Simulation summary

Formula; Space group; System; Method; Result; lab value
tetragonal F1 Sb2 Se1 Sr1; I4/mmm, #139; -; r2SCAN+rVV10; magnetic moment per atom 0.00 μ_B/atom; -
TiPdSb; F-43m; compare: mixture; RPBE; "RPBE equilibrium volume 20.83 Å3/atom; E_form (GGA-RPBE) -0.467 eV per atom; maximum local magnetic moment (RPBE) 0.69 μB"; -
tetragonal Pd1 Pt1 Zn2; P4/mmm, #123; -; r2SCAN; average volume per atom 14.0 Å3/atom; -
KPb2; P63/mmc; -; r2SCAN; formation energy from the elements -0.27 eV per atom; -
MgPt; P4/mmm; -; linear response in PBEsol; electron-phonon interaction constant λ 0.12; -
monoclinic Be2 La2 O5; C2/c, #15; -; HSE06, on the structure from r2SCAN; high-frequency dielectric constant (HSE06) 3.98; -
tetragonal Mg5 Sn3; P4/nmm, #129; -; r2SCAN; formation energy from the elements -0.19 eV per atom; -
Rb2CdZnP2; Pmm2; -; r2SCAN; "ρ 4.03 g/cc; formation energy with respect to competing phases 15 meV atom⁻¹; atomization energy per atom 2.29 eV per atom"; -
wurtzite ZnTe; P6₃mc, #186; -; r2SCAN+rVV10; average volume per atom 28.1 Å3/atom; volume 27.59 Å³/atom (diffraction)
AgSrO2; Cmcm; -; r2SCAN+rVV10, for the best-conducting or the mean polarisation; "ħω at interband Im ε = 1 (best-conducting or mean polarization) 3.03 eV; energy ħω_pl of the lowest plasma resonance (highest-conductivity or mean polarisation) 2.69 eV"; -
orthorhombic O2 Te1; P2₁2₁2₁, #19; -; r2SCAN+rVV10; average volume per atom 14.5 Å3/atom; volume 15.23 Å³/atom (diffraction)
tetragonal In1 Nb1 Zr2; P4/mmm, #123; -; PBEsol with the coupling to phonons; Sommerfeld constant γ 14.73 mJ/(mol K²); -